formula & symmetry & functional & enthalpy of formation [eV per atom] & expt. \\
\hline
rhombohedral KNbO$_3$ & - & GGA-PBEsol & -2.6 & KNbO3 (orthorhombic perovskite, Amm2): formation enthalpy = -1336 kJ/mol, or -2.769 eV/atom (powder, 298 K, oxide melt solution calorimetry with thermochemical cycle) \\
Cd$_3$Hg$_2$SeTe$_4$ & Imm2 & r²SCAN & -0.4 & - \\